First-principles data

We ran HSE06 on KN3 (potassium azide) (space group R-3m) and found that its volume is 20.9 Å³/atom. When KN3 (I4/mcm) is measured, the volume is 16.62 Å³/atom (diffraction).
We ran r2SCAN on Ba2Pt3AgSn4 (space group P-4m2) and found that its density of states within about 0.4 eV of the Fermi level is 0.464 states/eV per atom.